When intermetallic GdPd$_{3}$ in Pm-3m is calculated with rVV10 (remark: in its own antiferromagnetic order), the net spin moment is 0.00 μB per atom. Experimentally, GdPd3 (Pm-3m) has a saturation moment per atom of 1.75 μB (cubic AuCu3 type, 1.8 K, isothermal magnetisation).
When orthorhombic Ruddlesden–Popper La4310 in Cmce is calculated with PBEsol (remark: in its own antiferromagnetic order), the net spin moment is 0.00 μB per atom.
We ran r²SCAN on intermetallic Sc$_{2}$Al in P6$_{3}$/mmc and found that its net spin moment is 0.26 μB per atom.
We ran r2SCANh on cobalt orthosilicate in Pnma and found that its net spin moment is 0.21 μB per atom.
When the barium thulium copper oxide BaTm$_{2}$CuO$_{5}$ in Pnma is calculated with r2SCAN+D4 (remark: in its own antiferromagnetic order; 4f moments left out), the net spin moment is 0.00 μB per atom.
We ran r2SCAN+D3 on Co3S4 in Fd-3m (remark: in its own antiferromagnetic order) and found that its net spin moment is 0.00 μB per atom.
We ran revPBE on europium(III) tungstate in C2/c and found that its net spin moment is 0.71 μB per atom.
We ran r2SCAN+D4 on CrCl3 in C2/m and found that its net spin moment is 0.75 μB per atom. Measurements on CrCl3 (rhombohedral low-temperature phase, R-3) find a saturation moment per atom of 0.75 μB (in a saturating field, 2 K, magnetization).
When molybdenum in Im-3m is calculated with rev-vdW-DF2, the net spin moment is 0.00 μB per atom.
When α-MnS in Fm-3m is calculated with RPBE (remark: in its own antiferromagnetic order), the net spin moment is 0.00 μB per atom.
We ran vdW-DF2 on hcp thulium in P6$_{3}$/mmc (remark: 4f moments left out) and found that its net spin moment is 0.00 μB per atom. In experiments on it, the saturation moment per atom is 7 μB (extrapolated to 0 K).
We ran HSE06 on alpha-VIr in Cmmm (remark: in its own antiferromagnetic order) and found that its net spin moment is 0.00 μB per atom.
When LuCo3 in R-3m is calculated with PBE0, the net spin moment is 1.17 μB per atom.
We ran vdW-DF-cx on C15 Laves phase CeIr$_{2}$ and found that its net spin moment is 0.00 μB per atom.
When intermetallic Cu$_{2}$NiSn in Fm-3m is calculated with vdW-DF2, the net spin moment is 0.00 μB per atom.
When intermetallic ScOs$_{2}$ in P6$_{3}$/mmc is calculated with B3LYP, the net spin moment is 0.16 μB per atom.
When tolbachite (CuCl2) in C2/m is calculated with SCAN (remark: in its own antiferromagnetic order), the net spin moment is 0.00 μB per atom.
When ferrosilite (ferrous metasilicate) in Pbca is calculated with HSE06+D3 (remark: D3 may have made this false; in its own antiferromagnetic order), the net spin moment is 0.00 μB per atom.
We ran PBE+U on Pb$_{2}$(VO)$_{3}$(SeO$_{3}$)$_{5}$ in Pnma (remark: in its own antiferromagnetic order) and found that its net spin moment is 0.00 μB per atom.
We ran PBE on skutterudite CeFe₄P₁₂ and found that its net spin moment is 0.00 μB per atom.
When the lead tantalum selenide PbTaSe$_{2}$ in P-6m2 is calculated with r2SCANh, the net spin moment is 0.05 μB per atom.
We ran AM05 on orthorhombic iridium monosilicide and found that its net spin moment is 0.00 μB per atom.
We ran revPBE on Tl2Ba2CaCu2O8 in I4/mmm and found that its net spin moment is 0.00 μB per atom.
When the barium manganese antimonide BaMn$_{2}$Sb$_{2}$ in I4/mmm is calculated with vdW-DF3-opt2 (remark: in its own antiferromagnetic order), the net spin moment is 0.00 μB per atom.